| Compound | Space group | Case | measured | Method | Remark | Result |
|---|---|---|---|---|---|---|
| KNbO3 (potassium metaniobate) | Amm2, orthorhombic | - | - | DFT-PBE | - | calculated Eg^dir 2.587 eV |
| Ge7Si | Pmm2, orthorhombic | biaxially strained by +1.5% in the (100) plane | - | hybrid DFT (HSE06) | - | calculated Eg^dir 0.778 eV |
| GeSi3C4 | P3m1, trigonal | - | - | GW (G0W0 from PBE) | - | calculated Eg^dir 4.184 eV |
| YInGa2O6 | Cm | +2.4% uniaxial strain along [100] | - | RPBE | - | calculated Eg^dir 2.053 eV |
| Sr2SnTiO6 | Pmm2, orthorhombic | - | - | PW91 | - | calculated Eg^dir 2.594 eV |
| InGa3TeSe3 | P3m1, trigonal | biaxially strained by +0.75% in the (0001) plane | - | PBE0 | - | calculated Eg^dir 1.642 eV |
| SnS (stannous sulfide) | Pnma, orthorhombic | biaxially strained by -2.4% in the (010) plane | unstrained SnS (orthorhombic puckered-layer (Pmcn), Pnma): smallest direct gap 1.28 eV (300 K, polarized reflection/transmission) | hybrid DFT (HSE06) | - | calculated Eg^dir 1.088 eV |
| Ga2Al2SbAs3 | Fmm2, orthorhombic | - | - | WC | - | calculated Eg^dir 0.753 eV |
| Cd2Zn6S6TeSe | Pm | +3% biaxial strain in the (100) plane, other dimensions held | - | DFT-PBEsol | - | calculated Eg^dir 0.457 eV |
| Mn2P2S3Se3 | R3 | - | MnPS1.5Se1.5 (alloy, layered rhombohedral, MnPSe3 type, R-3): ordered moment 4.37 μB (for Mn, 15 K, neutron magnetic PDF) | r2SCAN0 | - | calculated Eg^dir 3.332 eV; largest on-site spin moment 4.510 μ_B |
| ScInAl2N4 | I-4, tetragonal | under uniaxial strain of -1.2% in the [001] direction | - | DFT-PBEsol | - | calculated Eg^dir 2.796 eV |
| Li8SiO6 (octalithium silicate) | P63cm, hexagonal | +4.5% [11-20]/[1-100] shear strain | - | HSE06@PBE | - | calculated Eg^dir 6.283 eV |
| ScIn2GaO6 | R3 | +2% uniaxial strain along [1-100], other dimensions held | - | DFT-PBE | - | calculated Eg^dir 2.467 eV |
| α-BeCl2 | Ibam | - | - | HSE03 | - | calculated Eg^dir 7.854 eV |
| hexagonal boron nitride | - | under uniaxial strain of +0.8% in the [1-100] direction | BN (hexagonal (h-BN), P63/mmc): smallest direct gap 6.45 eV (film, doped, 300 K, photocurrent excitation spectroscopy) | non-SCC DFTB+LJ (tight binding) | - | calculated Eg^dir 3.393 eV |
| SrBa2F6 | P-3m1, trigonal | +3.38% [0001]/[11-20] shear strain | - | rev-vdW-DF2 | - | calculated Eg^dir 6.569 eV |
| WMoSe2Te2 | P-6m2, hexagonal | biaxially strained by -2.25% in the (0001) plane | - | hybrid DFT (HSE06) | - | calculated Eg^dir 1.212 eV |
| spinel zinc gallium oxide | Fd-3m, cubic | - | - | DFT-PBE | - | calculated Eg^dir 2.756 eV |
| AlBN2 | Pmm2 | at 4.5 GPa | - | PBE0 | doubtful: the step to a band edge, which was taken from another method's bands, may not hold here | calculated Eg^dir 4.941 eV |
| GeSiS4 | I-4 | +3.6% uniaxial strain along [110], other dimensions held | - | WC | - | calculated Eg^dir 2.218 eV |
| Mo4S3Se5 | P3m1, trigonal | biaxially strained by -0.8% in the (0001) plane | - | DFT (LDA) | - | calculated Eg^dir 1.218 eV |
| LaBiAl2O6 | R32, rhombohedral | +3.38% [1-100]/[0001] shear strain | - | hybrid DFT (HSE06) | doubtful: the cells may differ in a second way, such as a distortion that only some of them made, so their differences needn't come from the stated change | calculated Eg^dir 4.250 eV |
| Cd2Zn2S3Se | P3m1 | - | - | DFT (LDA) | - | calculated Eg^dir 0.538 eV |
| In2TeSe | - | freestanding sheet, both in-plane lattice constants changed by +2% | - | rSCAN | - | calculated Eg^dir 1.316 eV |